[MN12-SX] MgTe in Fm-3m, at 2 GPa: calculated band gap = 1.70 eV [experiment: MgTe (phase not stated) at ambient pressure: band gap = 3.49 eV]
[DFT (PBEsol)] Cs4BeAs2 in R-3m: hole eff. mass (directional harmonic avg.) = 1.065 mₑ, VRH shear modulus G = 6.51 GPa, Young's modulus E in the Hill approximation = 16.94 GPa, C11 = 24.17 GPa, C12 = 11.35 GPa
[r2SCAN meta-GGA] Sn4S7O in P1: compression modulus = 15 GPa
[DFT (PBEsol)] wurtzite GaP, -1.5% biaxial strain parallel to (101̄0): mean atomic volume = 19.7 Å3/atom [experiment: unstrained GaP (F-43m): volume = 20.24 Å³/atom (diffraction)]
[r2SCAN meta-GGA] Al1 Ga2 N4 Sc1 in P2/m, No. 10, using the ScIn₂AlN₄ cell parameters: calculated Eg (direct) = 1.434 eV
[HISS] Cu2 In1 Sb2 Sn1 in R3m, No. 160 (remark: doubtful: it relaxed to a cell whose proportions differ from the given one's by over 8%): mean atomic volume = 22.9 Å3/atom
[r2SCAN meta-GGA] Al1 Cs3 H3 Sb3 Sc2 in R3, No. 146: heat of formation = -0.57 eV per atom
[DFT (PBEsol)] rhombohedral KNbO₃, +2% biaxial strain parallel to (0001): softest optical mode frequency at q = 0 (negative if unstable) = 157.6 cm-1, direction-averaged optical dielectric constant = 5.310, long-wavelength refractive index n∞ averaged over polarisation directions = 2.304, birefringence n∥ − n⊥ relative to the optic axis = -0.139 [experiment: unstrained KNbO3 (Amm2): electronic permittivity = 4.69, refractive index = 2.3; unstrained KNbO3 (orthorhombic, Amm2): size of the birefringence = 0.1789 (single crystal, at 532 nm)]
[HSE06 hybrid DFT] Ag1 In3 La2 in P3m1, No. 156: C33 = 79.90 GPa, C44 = 47.42 GPa, isotropic Poisson ratio (VRH) = 0.227, longitudinal sound velocity vl (polycrystalline) = 3.872 km/s, transverse sound velocity vt of the polycrystalline aggregate = 2.302 km/s, Debye temperature from elastic constants = 250.4 K
[HSE06 hybrid DFT] Al1 Ni2 Pd1 in P4/mmm, No. 123, at a pressure of 2.5 GPa: mean atomic volume = 12.5 Å3/atom
[HSE12] La1 O6 Pt1 Sb1 in P312, No. 149, -0.8% biaxial strain parallel to (0001): calculated band gap = 4.74 eV
[rSCAN] Cs1 Na1 S1 in P4/nmm, No. 129: calculated Eg (direct) = 3.145 eV